Benchmark for Ni12P5 (I4/m)

Band gap. Calculations give 0.00 eV with DFT (r2SCAN) and 0.00 eV with DFT-PBE. Experiment gives 0 eV (metallic, no gap).

Volume. Calculations give 10.77 Å³/atom with DFT (r2SCAN) and 11.12 Å³/atom with DFT-PBE. Experiment gives 11.15 Å³/atom (diffraction).

Density. Calculations give 7.79 g/cm³ with DFT (r2SCAN) and 7.55 g/cm³ with DFT-PBE. Measurements give 7.64 g/cm³ (X-ray).